First-principles data

Li2ScMg15Ge9 in F222, (331) surface by RPBE => DFT (RPBE) adsorption energy for N* 0.09 eV
NaRhPtSi in Cmcm, orthorhombic by DFT-r2SCAN => elastic shear modulus 37 GPa, E 100 GPa
CsCuHfSe<sub>3</sub> in Cmcm, orthorhombic, (011) face, slab: large by the study of adsorption in HSE06+D4 (starting from r2SCAN+rVV10's structures) => CO adsorption energy (HSE06+D4) -0.85 eV
GaB<sub>4</sub>As<sub>5</sub> in I-4, tetragonal, (120) face by r2SCAN+rVV10 => E<sub>surf</sub> 1.36 J/m2
In<sub>3</sub>Mo<sub>2</sub>S<sub>7</sub> in P-6, hexagonal by optB86b-vdW => enthalpy of formation -0.72 eV atom⁻¹
BaCrP in P4/nmm, tetragonal by r2SCAN+rVV10 => theoretical density 4.37 g cm⁻³, energy relative to the most stable decomposition products 72 meV per atom, cohesive energy (E<sub>coh</sub>) 3.98 eV atom⁻¹, electronic density of states at the Fermi level N(E<sub>F</sub>) 0.50 per eV per atom
Ba<sub>8</sub>Sr<sub>8</sub>Ca<sub>7</sub>GdBiMo<sub>7</sub>O<sub>48</sub> in P1, triclinic by DFT-r2SCAN => cell volume per atom 14.5 Å³/atom
Hf<sub>3</sub>V<sub>2</sub>Si<sub>3</sub> in P6<sub>3</sub>/mcm, hexagonal by DFT-r2SCAN => theoretical density 9.33 g cm⁻³, energy relative to the most stable decomposition products 7 meV per atom, cohesive energy (E<sub>coh</sub>) 6.10 eV atom⁻¹, electronic density of states at the Fermi level N(E<sub>F</sub>) 0.37 per eV per atom
ScHf<sub>3</sub>O<sub>6</sub> in Cmm2, orthorhombic by DFT-r2SCAN => enthalpy of formation -3.41 eV atom⁻¹
CdS2 in Pnnm, (001) surface by r2SCAN+rVV10 => E<sub>surf</sub> 0.58 J/m2
zirconia (ZrO<sub>2</sub>) in Pnma, orthorhombic by DFT-r2SCAN => cell volume per atom 14.4 Å³/atom; vs observed: ZrO2 (P21/c): volume 11.73 Å³/atom (298 K, diffraction)
CuCdZnTe<sub>3</sub> in C2/m, monoclinic, (201) face by r2SCAN+rVV10 => work function 5.15 eV
YHf<sub>2</sub>Re<sub>6</sub> in P6<sub>3</sub>/mmc, hexagonal by DFT-r2SCAN => elastic shear modulus 67 GPa, E 184 GPa
RaTe in Pm-3m by r2SCAN+rVV10 => enthalpy of formation -1.89 eV atom⁻¹
Li<sub>3</sub>Sb(OH)<sub>6</sub>Cl<sub>2</sub> in R-3m, rhombohedral by DFT-r2SCAN => cell volume per atom 10.7 Å³/atom
ScRu<sub>2</sub>Ga in P4/mmm, tetragonal, (111) face by DFT-r2SCAN => E<sub>surf</sub> 1.93 J/m2
ScCo<sub>2</sub> in Fd-3m, cubic, elements: metals by DFT-r2SCAN => lowest antisite pair formation energy 2.08 eV
Mo7Tc2Pb in Cmcm by r2SCAN+rVV10 => magnetization M 0.00 μB/atom
Ni2Ge2P in P21/m by DFT-PBEsol => theoretical density 6.82 g cm⁻³, energy relative to the most stable decomposition products 54 meV per atom, electronic density of states at the Fermi level N(E<sub>F</sub>) 0.31 per eV per atom
Ca3BiBO3 in P63/mmc by DFT-r2SCAN => enthalpy of formation -2.37 eV atom⁻¹
KLiSi<sub>10</sub>O<sub>21</sub> in P2/c, monoclinic by DFT-r2SCAN => elastic shear modulus 33 GPa, E 79 GPa
Ti<sub>2</sub>FeCo<sub>5</sub> in P4/mmm, tetragonal by DFT-r2SCAN => max. atomic moment 2.93 Bohr magnetons, net magnetization 1.01 T, absolute DOS spin polarization at E<sub>F</sub> 24 %, energy by which FM order is favored over the best competing order 47 meV per magnetic atom
Mg15ZnS16 in Im-3m by DFT-r2SCAN => cell volume per atom 17.5 Å³/atom
LuNiB<sub>4</sub> in I4/mmm, tetragonal, hydrogen in an interstitial position by DFT-r2SCAN => binding energy of a single interstitial H atom 0.02 eV, excess volume of the cell with one added H atom over the pristine cell 2.3 Å³, change in total magnetic moment of the cell on adding one H atom 0.00 Bohr magnetons
NaLi<sub>3</sub>Ti<sub>4</sub>B<sub>12</sub> in R-3m, rhombohedral by DFT-r2SCAN => elastic shear modulus 60 GPa, E 143 GPa
Ag<sub>8</sub>MnGa<sub>6</sub>GeO<sub>8</sub>S<sub>8</sub> in P1, triclinic by r2SCANh (remark: the magnetic order is undecided) => magnetization M 0.16 μB/atom
SiC in P-6m2 by DFT-r2SCAN => enthalpy of formation -0.15 eV atom⁻¹; vs observed: SiC (phase not stated): formation enthalpy -65.3 kJ/mol (298 K)
Ge3Se5 in P-3m1, (11-22) surface by DFT-PBEsol => E<sub>surf</sub> 0.32 J/m2
Rb<sub>2</sub>Sr<sub>2</sub>GeNb<sub>2</sub>O<sub>10</sub> in Ccce, orthorhombic by DFT-r2SCAN => average surface energy of the equilibrium crystal shape 0.33 J/m2, Wulff area fraction of the main facet family 74 %, ECS flatness 5.11, energy of formation of a 5 nm nanocrystal -2.681 eV atom⁻¹
Sr<sub>2</sub>InRuO<sub>6</sub> in Cm, monoclinic by DFT-r2SCAN => cell volume per atom 13.7 Å³/atom
Y<sub>3</sub>Ni<sub>2</sub>Si<sub>3</sub> in Cmcm, orthorhombic by DFT-r2SCAN => cell volume per atom 18.2 Å³/atom
Mg<sub>5</sub>Be<sub>11</sub>Ga<sub>2</sub>Te<sub>18</sub> in P1, triclinic by HSEsol => enthalpy of formation -0.54 eV atom⁻¹